DFT results

hybrid DFT (HSE06) gives triclinic CuNb2O6 [P-1] (remark: not the ground state) an average volume per atom of 12.5 Å3/atom. In experiments on CuNb2O6 (Pbcn), the volume is 11.26 Å³/atom (diffraction). DFT (r2SCAN) gives rhombohedral Sn2AsTe [R-3m] an average volume per atom of 27.5 Å3/atom. DFT (r2SCAN) predicts that tetragonal Mn3Pt2 [P4/mmm] (remark: not the ground state; doubtful) has an average volume per atom of 15.1 Å3/atom. DFT (r2SCAN) gives hexagonal Ti4ZnInO2 [P-6m2] an average volume per atom of 13.6 Å3/atom. DFT (PBEsol) predicts that tetragonal ordered SrScIn0.75Ga0.25 [I4mm] (+1% uniaxial strain along [110]) has an average volume per atom of 30.4 Å3/atom. DFT (r2SCAN) predicts that monoclinic ordered Ba0.5Ca0.5N2 [C2] has an average volume per atom of 15.5 Å3/atom. hybrid DFT (HSE06) gives rhombohedral ordered GaP0.4As0.4Sb0.2 [R3m] an average volume per atom of 23.0 Å3/atom. DFT-LDA gives Mo2SSe2Te [Pm] an average volume per atom of 19.9 Å3/atom. r2SCAN+rVV10 gives tetragonal CoNiSn4 [P4/mmm] an average volume per atom of 19.3 Å3/atom. GFN1-xTB (tight binding) predicts that trigonal C7Ge4Si [P3m1] has an average volume per atom of 11.4 Å3/atom. rSCAN predicts that TiTa4NbC6 [P3m1] has an average volume per atom of 11.0 Å3/atom. SOGGA predicts that tetragonal HfPtAg2 [I4/mmm] has an average volume per atom of 16.6 Å3/atom. DFT-LDA predicts that cubic NaLiS [F-43m] has an average volume per atom of 18.5 Å3/atom. DFT (PBEsol) gives rhombohedral Ba2AuO2Cl [R-3m] an average volume per atom of 25.2 Å3/atom. DFT-LDA predicts that cubic AlTe [Fm-3m] (-0.75% uniaxial strain along [001]) has an average volume per atom of 23.6 Å3/atom. PET-OMAD-S (machine-learned potential) predicts that trigonal ordered Cd0.5Zn0.5S0.25Se0.75 [P3m1] has an average volume per atom of 24.4 Å3/atom. r2SCAN+D3(BJ)+SOC predicts that famatinite Cu3SbS4 [I-42m] (+2% uniaxial strain along [100]) has an average volume per atom of 19.1 Å3/atom. Measurements on unstrained Cu3SbS4 (I-42m) find a volume of 19.55 Å³/atom (diffraction). PET-OMat-S+D3(BJ) (machine-learned potential) predicts that trigonal ZrVI6 [P-31m] (at 8 GPa) (remark: not the ground state) has an average volume per atom of 27.5 Å3/atom. DFT (r2SCAN) predicts that tetragonal Rb2TeO2F4 [I4/m] (-0.8% uniaxial strain along [001]) has an average volume per atom of 19.0 Å3/atom. DFT (r2SCAN) gives Cd3Mg2STe4 [R3m] an average volume per atom of 32.4 Å3/atom. hybrid DFT (HSE06) gives Ge4Si3C [Pm] an average volume per atom of 18.6 Å3/atom. hybrid DFT (HSE06) predicts that W2SiC [Imm2] has an average volume per atom of 12.6 Å3/atom. TPSS gives InSb-I an average volume per atom of 35.9 Å3/atom. Experimentally, InSb (F-43m) has a volume of 34.12 Å³/atom (diffraction). HISS gives hexagonal Ti2Cd [P63/mmc] (remark: doubtful: the run may have ended in a false, metastable or unconverged electronic or spin state) an average volume per atom of 18.8 Å3/atom. In the lab, Ti2Cd (I4/mmm) shows a volume of 18.36 Å³/atom (diffraction).